Computed values

With r2SCAN+rVV10, we obtain for a neutral S-on-Se antisite defect (S_Se) in Pb4SSeTe2 (space group Pmm2, #25) (supercell size: 32 atoms) a calculated largest Eg near the Fermi energy of 0.659 eV and a calculated occupied-unoccupied gap of 0.659 eV.
Calculations on a neutral native N interstitial (N_i) in wurtzite BN (supercell size: 36 atoms) with PBEsol yield a calculated largest Eg near the Fermi energy of 3.135 eV and a calculated occupied-unoccupied gap of 0.000 eV. Measurements on undoped BN (hexagonal, P63/mmc) find a band gap of 6.4 eV (approximate).
Calculations on Si-site B (B_Si) (site 2 of 2) in 4H-SiC (1-in-16 replacement) with PBE yield a calculated largest Eg near the Fermi energy of 2.001 eV and a calculated occupied-unoccupied gap of 0.000 eV. In the lab, undoped SiC (4H, P63mc) shows a band gap of 3.26 eV (indirect).
With WC, we obtain for a neutral O interstitial in Li2WO4 (space group Fd-3m) (28-atom cell) a calculated largest Eg near the Fermi energy of 3.465 eV and a calculated occupied-unoccupied gap of 3.465 eV. When undoped Li2WO4 (R-3) is measured, the optical gap is 3.5 eV (indirect-transition Tauc fit, Kubelka-Munk Tauc plot).
With HSE06+D3(BJ), we obtain for a neutral vacant I site (Va_I) in Cs3BrI2 (space group Cmmm, #65) (supercell size: 24 atoms) a calculated largest Eg near the Fermi energy of 3.732 eV, a calculated occupied-unoccupied gap of 0.452 eV, a total spin moment ms of the cell of 1 μ_B and a largest single-site spin moment (m_max) of 0.010 μ_B.
Calculations on Si-site B (B_Si) (next to 1 Ge and 3 Sn) in Si2GeSn (space group R3m, #160) (1-in-14 replacement) with r2SCAN yield a calculated largest Eg near the Fermi energy of 0.336 eV and a calculated occupied-unoccupied gap of 0.000 eV.
With WC, we obtain for SnGe2SeTe2 (space group P3m1, #156) a calculated largest Eg near the Fermi energy of 0.337 eV and a calculated occupied-unoccupied gap of 0.337 eV.
With HSE06@PBE, we obtain for WSeTe (space group P-3m1, #164) a calculated largest Eg near the Fermi energy of 1.094 eV and a calculated occupied-unoccupied gap of 1.094 eV.
With GFN1-xTB (tight binding), we obtain for W-site Ta (Ta_W) (site 1 of 3) in W3MoSe7Te (space group Cm, #8) (1-in-6 replacement) a calculated largest Eg near the Fermi energy of 0.768 eV and a calculated occupied-unoccupied gap of 0.000 eV.
With LDA, we obtain for Sc2Ge2Te5 (space group P-3m1, #164) a calculated largest Eg near the Fermi energy of 0.593 eV and a calculated occupied-unoccupied gap of 0.593 eV.
Calculations on InAl2Sb3 (space group P1, #1) with SCAN yield a calculated largest Eg near the Fermi energy of 0.961 eV and a calculated occupied-unoccupied gap of 0.961 eV.
With PBE, we obtain for GeSi2N4 (space group Pm, #6) a calculated largest Eg near the Fermi energy of 3.497 eV and a calculated occupied-unoccupied gap of 3.497 eV.
Calculations on Ta2O5 (space group Pbam, #55) with HSE06@PBE yield a calculated largest Eg near the Fermi energy of 4.760 eV and a calculated occupied-unoccupied gap of 4.760 eV. Experiment gives Ta2O5 (phase not stated) a band gap of 4.0 eV.
Calculations on Ga-site Be (Be_Ga) in Al3GaAs4 (space group P-43m, #215) (1-in-4 replacement) with PBE+D3(BJ) yield a calculated largest Eg near the Fermi energy of 1.385 eV and a calculated occupied-unoccupied gap of 0.000 eV. In the lab, undoped Ga0.25Al0.75As (alloy, F-43m) shows a band gap of 2.0 eV (300 K, indirect, Schottky barrier photoresponse).
With revPBE+D3(BJ), we obtain for Cu3BiS3 (space group P212121) a calculated largest Eg near the Fermi energy of 0.782 eV and a calculated occupied-unoccupied gap of 0.782 eV. Experimentally, it has an optical gap of 1.4 eV (direct forbidden Tauc fit, optical absorption).
Calculations on MgZnAl4O8 (space group F-43m, #216) with HSE06@PBE yield a calculated largest Eg near the Fermi energy of 6.383 eV and a calculated occupied-unoccupied gap of 6.383 eV.
Calculations on a neutral S vacancy (site 1 of 4) in W3MoS8 (space group Pmm2) (24-atom cell) with HSE06 yield a calculated largest Eg near the Fermi energy of 0.968 eV and a calculated occupied-unoccupied gap of 0.968 eV. When Mo0.25W0.75S2 (alloy, P63/mmc) is measured, the optical gap is 1.9 eV (1 layer, reflectance contrast at room temperature).
Calculations on Mg4ZnO5 (space group C2/m) with LDA yield a calculated largest Eg near the Fermi energy of 3.341 eV and a calculated occupied-unoccupied gap of 3.341 eV.
Calculations on O-site N (N_O) (site 5 of 5) in SiO2 (space group C2, #5) (dopant: N, 4.17%) with SCAN yield a calculated largest Eg near the Fermi energy of 3.848 eV and a calculated occupied-unoccupied gap of 1.691 eV. When undoped SiO2 (quartz, P3121) is measured, the band gap is 9.0 eV (approximate).
With HSE06@PBE, we obtain for a neutral O vacancy (site 3 of 3) in P2O5 (space group Fdd2) (42-atom cell) a calculated largest Eg near the Fermi energy of 5.957 eV and a calculated occupied-unoccupied gap of 5.957 eV. In the lab, undoped P2O5 (amorphous) shows an optical gap of 8.6 eV (UV absorption edge).
Calculations on Ge3Si3N8 (space group Pm, #6) with mBJ yield a calculated largest Eg near the Fermi energy of 4.290 eV and a calculated occupied-unoccupied gap of 4.290 eV.
With PBEsol, we obtain for a neutral N vacancy (site 4 of 6) in GaAlN2 (space group Cm) (24-atom cell) a calculated largest Eg near the Fermi energy of 1.962 eV and a calculated occupied-unoccupied gap of 0.000 eV.
Calculations on HfZrO4 (space group P-4m2) with WC yield a calculated largest Eg near the Fermi energy of 4.176 eV and a calculated occupied-unoccupied gap of 4.176 eV.
Calculations on a neutral vacant Na site (Va_Na) in Na2Sb4O11 (space group R-3c, #167) (supercell size: 34 atoms) with r2SCAN yield a calculated largest Eg near the Fermi energy of 1.557 eV and a calculated occupied-unoccupied gap of 0.025 eV.
Calculations on Zr-site La (La_Zr) in monoclinic ZrO2 (space group P21/c, #14) (1-in-8 replacement) with PBE yield a calculated largest Eg near the Fermi energy of 3.737 eV and a calculated occupied-unoccupied gap of 0.000 eV. Measurements on undoped ZrO2 (P21/c) find a band gap of 5.5 eV.
Calculations on Mg3Zn4O7 (space group R3m, #160) with PBE yield a calculated largest Eg near the Fermi energy of 1.121 eV and a calculated occupied-unoccupied gap of 1.121 eV.
Calculations on Te-site I (I_Te) in Cd4S2TeSe (space group I-42m, #121) (1-in-4 replacement) with PBEsol yield a calculated largest Eg near the Fermi energy of 0.508 eV and a calculated occupied-unoccupied gap of 0.000 eV.
With PBE0, we obtain for a neutral F interstitial defect (F_i) in rhombohedral BiFeO3 (supercell size: 30 atoms) a calculated largest Eg near the Fermi energy of 1.931 eV, a calculated occupied-unoccupied gap of 1.931 eV, a total spin moment ms of the cell of 1 μ_B and a largest single-site spin moment (m_max) of 4.156 μ_B.
Calculations on Pb-site In (In_Pb) (4-fold site) in PbHfO3 (space group Pbam, #55) (1-in-8 replacement) with PBE (remark: doubtful) yield a calculated largest Eg near the Fermi energy of 1.023 eV. In experiments on undoped PbHfO3 (perovskite, Pbam), the band gap is 3.4 eV (optical measurement).
With PBEsol, we obtain for Rb-site Cs (Cs_Rb) in vacancy-ordered double perovskite Rb2SnBr6 (space group Fm-3m, #225) (1-in-8 replacement) a calculated largest Eg near the Fermi energy of 2.017 eV and a calculated occupied-unoccupied gap of 1.147 eV.
With PBE, we obtain for a neutral vacant Al site (Va_Al) in MnAlO3 (space group P-1, #2) (supercell size: 30 atoms) a calculated largest Eg near the Fermi energy of 0.450 eV and a calculated occupied-unoccupied gap of 0.252 eV.
Calculations on Mg2ZnSTe2 (space group P3m1, #156) with r2SCAN yield a calculated largest Eg near the Fermi energy of 1.070 eV and a calculated occupied-unoccupied gap of 1.070 eV.